DFT results

α-Cs$_{3}$Sb$_{2}$Cl$_{9}$ (space group P321, no. 150), (11$\bar{2}$0) in-plane biaxial strain of -2.25%, no out-of-plane cell relaxation by SevenNet-0+D3(BJ) (machine-learned potential) (remark: doubtful) → energy difference ΔE with respect to the unstrained lattice 2.961 meV/atom, average of the two in-plane principal stresses (tension taken as positive) -0.682 GPa
ordered Zr$_{0.25}$Ti$_{0.75}$O$_{2}$ (space group C222, no. 21), -1.2% (100) biaxial strain by PBEsol (remark: doubtful) → directionally averaged hole effective mass (harmonic mean) 2.189 m_0
Li$_{2}$MgMnPd$_{4}$ (space group R$\bar{3}$m, no. 166), (0001) in-plane biaxial strain of -3.6%, no out-of-plane cell relaxation by PBE → magnetic moment 0.6 μB per atom
Ca$_{3}$Er$_{2}$Ni$_{17}$Ge$_{8}$ (space group Amm2, no. 38) by PBE → unit-cell parameter a 4.015 Å, b lattice parameter 25.05 Å, unit-cell edge length c 8.905 Å
Cd$_{2}$HgS$_{2}$Se (space group P3m1, no. 156), +1.6% (0001) biaxial strain by PBE → lattice strain perpendicular to the (0001) planes -1.341 %
Cd$_{3}$Sn$_{5}$Se$_{8}$ (space group Fmm2, no. 42) by vdW-DF-C09 → computed bandgap energy 0.0 eV
Sn2HfRuO6 (space group P4/mmm) by PBEsol → volume per atom 13 Å3/atom
PtNiSi$_{2}$ (space group Pmn2$_{1}$, no. 31), +1.6% (100) biaxial strain by PBE → density of electronic states g(E) within roughly 0.2 eV on either side of the Fermi level 0.321 states/eV per atom, energy difference ΔE with respect to the unstrained lattice 4.103 meV/atom, average of the two in-plane principal stresses (tension taken as positive) 2.690 GPa
B$_{2}$NP (space group Cm, no. 8), -1.2% strain applied along the [001] axis by SevenNet-0+D3(BJ) (machine-learned potential) → energy difference ΔE with respect to the unstrained lattice 1.085 meV/atom, uniaxial stress (tension positive) -3.086 GPa
InGa$_{5}$N$_{6}$ (space group P31m, no. 157), +1% (10$\bar{1}$0) biaxial strain by PBEsol → volume per atom 12 Å3/atom
InBSb$_{2}$ (space group R3m, no. 160) by PET-OMAD-S (machine-learned potential) → E$_{form}$ 0.4 eV atom⁻¹
PbCd$_{4}$SeTe$_{4}$ (space group R3m, no. 160) by PBEsol → E$_{form}$ -0.3 eV atom⁻¹
LaAgPbSb (space group P4/nmm, no. 129), +4.5% (110) biaxial strain by PET-OMAD-S (machine-learned potential) → energy difference ΔE with respect to the unstrained lattice 29.54 meV/atom, average of the two in-plane principal stresses (tension taken as positive) 3.752 GPa
RbFeCl3 (space group P63/mmc) by LDA → magnetic moment 0.8 μB per atom
MnCoSn$_{2}$ (space group Fm$\bar{3}$m, no. 225) by LDA (remark: not the ground state) → magnetic moment 0.6 μB per atom
monoclinic Cu$_{2}$GeS$_{3}$ by PBEsol → average of the 4 shortest interatomic distances from the S site 2.275 Å
Ti$_{2}$Ru$_{3}$Al$_{3}$ (space group P$\bar{4}$m2, no. 115), +1.6% (100) biaxial strain by rev-vdW-DF2 → density of electronic states g(E) within roughly 0.2 eV on either side of the Fermi level 0.514 states/eV per atom
wurtzite AlSb (space group P63mc) by PBEsol → c$_{33}$ 110.0 GPa, c$_{44}$ 22.50 GPa
PbSnOCl$_{2}$ (space group Pmmn, no. 59) by PBEsol → CBM effective mass 0.35 m_0
hexagonal Co2Ge (space group P63/mmc), at 5 GPa by PBEsol → computed bandgap energy 0.0 eV; vs observed: Co2Ge (hexagonal, P63/mmc) at ambient pressure: band gap = 0 eV (metallic, no gap)
antifluorite Mg$_{2}$Sn by r²SCAN+SOC → volume per atom 26 Å3/atom; vs observed: volume = 25.80 Å³/atom (diffraction)
TiZrCN (space group P4/mmm, no. 123), +3% strain applied along the [100] axis by LDA → computed bandgap energy 0.0 eV
In$_{2}$GaAlSb$_{4}$ (space group P$\bar{4}$m2, no. 115) by PW91 (remark: doubtful: the gap is so narrow that the bands may be crossed or inverted) → computed bandgap energy 0.1 eV
A15 Mo$_{3}$Ga (space group Pm$\bar{3}$n, no. 223) by PBEsol → crystal density 10.00 g cm⁻³, average distance from each atom to its closest neighbor 2.530 Å, unit-cell parameter a 4.915 Å, average of the 14 shortest interatomic distances from the Mo site 2.856 Å; vs observed: a = 4.943 Å (β-W type)
PbHgS2 (space group P3m1) by r²SCAN+rVV10 → E$_{form}$ -0.3 eV atom⁻¹
Ga$_{2}$Al$_{2}$AsP$_{3}$ (space group Fmm2, no. 42) by HSE06@PBE → computed bandgap energy 2.2 eV
MoSeTe, two-dimensional (2D) nanosheet by PBE (remark: without LO-TO splitting) → highest optical phonon frequency at Γ 315 cm^-1
PtIrSi$_{2}$ (space group P2$_{1}$/m, no. 11) by PBE → volume per atom 15 Å3/atom
Mn$_{2}$IrPd (space group C2/m, no. 12), -1% (001) biaxial strain by PBEsol → unit-cell parameter a 8.503 Å, b lattice parameter 2.733 Å, unit-cell edge length c 4.637 Å, crystal density 12.80 g cm⁻³, average distance from each atom to its closest neighbor 2.589 Å, minimum first-shell coordination distance d$_{min}$ of Ir 2.584 Å
ordered Ta$_{0.25}$Nb$_{0.75}$P (space group Cc, no. 9), ordered Cc structure with 50% unlike-atom pairs by PET-OMAD-S+D3(BJ) (machine-learned potential) → transverse wave speed c$_{T}$ in a polycrystalline solid 3.605 km/s, Debye characteristic temperature from elastic data 484.6 K
ordered Sn$_{0.5}$Ge$_{0.5}$Pb$_{3}$ (space group Amm2, no. 38) by PBEsol → E$_{form}$ 0.1 eV atom⁻¹
ordered ZnS$_{0.5}$Te$_{0.5}$ (space group P$\bar{4}$m2, no. 115) by PBE → directionally averaged hole effective mass (harmonic mean) 0.229 m_0